Formula & Space group & Case & Functional & Remark & ω_max(Γ) [cm^-1] & expt. \\
\hline
Zn4TaNbN6 & C2 & - & PET-OMat-S (machine-learned potential) & without LO-TO splitting & 761 & - \\
TbRu2B2 & I4/mmm & -0.5% uniaxial strain along [110] & DFT-PBEsol & without LO-TO splitting & 565 & - \\
InSeI & C2/m & - & HSE06+D3 & without LO-TO splitting & 229 & - \\
Ba₄Cl₃FAt₄ & I4̄2m, no. 121 & - & r2SCAN+D3(BJ) & without LO-TO splitting & 206 & - \\
Ti₂As & I4/mmm, no. 139 & - & PET-OMat-S (machine-learned potential) & without LO-TO splitting & 363 & - \\
B₄N₂PAs & P3m1, no. 156 & under an applied pressure of 3 GPa & GFN1-xTB (tight binding) & without LO-TO splitting & 981 & - \\
Ir₃Cu & R3̄m, no. 166 & - & DFT-r2SCAN & without LO-TO splitting & 249 & - \\
cobalt monosilicide (CoSi) & Pnma, no. 62 & +1% uniaxial deformation along [010] & GFN1-xTB (tight binding) & doubtful: it relaxed to a cell whose proportions differ from the given one's by over 8%; without LO-TO splitting & 408 & unstrained CoSi (B20 cubic, P213): highest zone-centre phonon 423.4 cm⁻¹ (single crystal, 40 K, inelastic neutron scattering) \\
Rh₂ZnIn & P4/mmm, no. 123 & - & PET-MAD-S 1.6 (machine-learned potential) & without LO-TO splitting & 204 & - \\
Ca3Ag2Si & P4/mmm & - & DFT-PBEsol & without LO-TO splitting & 241 & - \\
Cs2P2SO5 & Imm2 & -2% biaxial strain in the (001) plane & DFT-PBEsol & without LO-TO splitting & 1227 & - \\
Hf₂W₃Pt & R3̄m, no. 166 & - & DFT-PBEsol & without LO-TO splitting & 259 & - \\